compound; symmetry; system; functional; remark; result; experiment
MgSnO2; Imma; atomic ordering with Imm2 symmetry; SevenNet-l3i5 (machine-learned potential); -; ΔE relative to the Imma configuration 0.000 meV/atom; -
ScGaB2N4; P-42m; uniaxial strain ∥ [110]: +1.6%; PBEsol; -; average lateral strain -0.341 %; -
TiNiGa; P-62m; -; LDA; -; volume 13.0 Å3/atom; volume = 14.08 Å³/atom (diffraction)
Na2Nb3S6; R32; uniaxial strain ∥ [0001]: +2%; PBEsol; -; average lateral strain -0.282 %; -
NiAs-type manganese selenide; P6_3/mmc; -; r2SCAN; -; maximum site-projected spin moment 4.292 μB; -
Li2NiO2; Immm; -; PET-OMat-S (machine-learned potential); -; volume 9.8 Å3/atom; volume = 9.39 Å³/atom (diffraction)
monoclinic indium monoselenide; C2/m; -; WC; -; computed electronic band gap 0.51 eV; InSe (phase not stated): band gap = 1.32 eV (0 K)
HgZn2SeTe2; P3m1; at 2 GPa; Stillinger-Weber (force field); -; lowest optical phonon frequency at Γ (imaginary shown as negative) 40.31 cm^-1; -
InGaSb2; C222; -; PBEsol; -; longest Ga–X distance (X = first-shell neighbor) 3.167 Å; -
MnTe (manganese telluride); Fm-3m; magnetic moments reversed on every other (001) plane; PBEsol; -; computed electronic band gap 0.00 eV; MnTe (NiAs type, P63/mmc): optical gap = 1.3 eV (bulk, p-d transition)
Nb4C3N; P-6m2; -; r2SCAN; -; volume 11.4 Å3/atom; -
SiGe; P6_3/mmc; pressure: 4 GPa; GFN1-xTB (tight binding); -; volume 17.9 Å3/atom; -
InGa5P3As3; Cm; biaxially strained by -0.75% in the (001) plane; r2SCAN; -; conduction-band effective mass 0.12 mₑ; -
Ta2HfN3; P-6m2; -; LDA (VWN); -; density of states within about 0.4 eV of the Fermi energy 0.356 states/eV per atom; -
CrNbS4; Cmmm; biaxially strained by -1.5% in the (001) plane; PET-OMat-S (machine-learned potential); -; "strain energy 4.559 meV/atom; average of the two in-plane principal stresses (tension taken as positive) -2.581 GPa"; -
ZrSiC2; P6_3mc; biaxially strained by +1% in the (0001) plane; PBEsol; doubtful; "mean clamped-ion dielectric constant 14.22; isotropically averaged refractive index n(λ → ∞) 3.771"; -
SnSiO4; C2; uniaxial strain ∥ [001]: -3%; PBE; -; "cell parameter a 5.292 Å; cell length b 9.508 Å; c lattice constant 8.727 Å; density 3.189 g/cc; average nearest-neighbor distance 1.706 Å; smallest first-neighbour distance of silicon 1.621 Å"; -
Ni2GeSi; P21; -; r2SCAN+rVV10; -; density of states within about 0.2 eV of the Fermi energy 0.331 states/eV per atom; -
Cd3Al2SiO8; Cm; -; SevenNet-0 (machine-learned potential); -; E_f -1.95 eV per atom; -
BiSb3Se2Te4; Cm; +2.25% uniaxial strain along [010], other dimensions held; r2SCAN+rVV10; doubtful: the gap is so narrow that the bands may be crossed or inverted; computed lowest direct bandgap 0.087 eV; -
Sr2ZrRuO6; I4/m; -; LDA; -; "density of states within about 0.4 eV of the Fermi energy 0.347 states/eV per atom; spin polarization P close to the Fermi level -40.74 %; maximum site-projected spin moment 1.348 μB"; -
SrCoSiO4; Pnma; -; r2SCAN; -; maximum site-projected spin moment 2.690 μB; -
FePS3 (iron phosphorus trisulfide); C2/m; -; r2SCAN+rVV10; not the ground state; maximum site-projected spin moment 3.387 μB; ordered moment = 4.52 μB (monoclinic layered, single crystal, for Fe, 2 K, single-crystal neutron diffraction)
Pb3C2Ge; Cmc2_1; pressure: 8 GPa; TPSS; -; density of states within about 0.4 eV of the Fermi energy 0.317 states/eV per atom; -
PbZrO2Se; P4/mmm; pressure: 10 GPa; PW91; -; volume 17.7 Å3/atom; -
TiVO4; I-4m2; started as Imm2; vdW-DF-C09; doubtful: it includes the strain energy of another functional's geometry; E_f -2.96 eV per atom; -
FeMnNi; Fmm2; -; PBE; -; longest Fe–X distance (X = first-shell neighbor) 2.525 Å; -
Na3RbF4; Cmmm; -; PBE; -; bulk modulus B0 37 GPa; -
Zn2InAlO5; P6_3/mmc; -; PBEsol; -; volume 11.4 Å3/atom; -
GeF2 (germanium difluoride); Pnma; -; revPBE+D3(BJ); doubtful; direction-averaged hole mass mh (harmonic mean) 6.789 mₑ; -
VS2 (vanadium disulfide); -; nanosheet; r2SCAN; -; electron affinity χ 5.77 eV; -
stannite-type copper cobalt tin sulfide; -; -; SevenNet-0 (machine-learned potential); -; E_f -0.32 eV per atom; -